## TaRu2 in P-6m2
HSE results
density of states within about 0.2 eV of the Fermi level: 0.703 states/eV per atom

## rhombohedral Al4C3 in R-3m, +3.38% shear strain between [1-100] and [0001]
GGA-PBEsol results
remark: without LO-TO splitting
highest zone-center phonon: 857 cm-1
lab value: Al4C3 (R-3m): highest zone-centre phonon 864 cm⁻¹ (the highest of six Raman-active modes, at room temperature, by Raman spectroscopy, on a powder)

## tetragonal CuAlCl4 in I-4
SOGGA results
remark: without LO-TO splitting
highest zone-center phonon: 471 cm-1

## orthorhombic BaCaPbBi in Pmmm
rev-vdW-DF2 results
lowest optical phonon at the zone centre (negative if imaginary): 41.74 cm⁻¹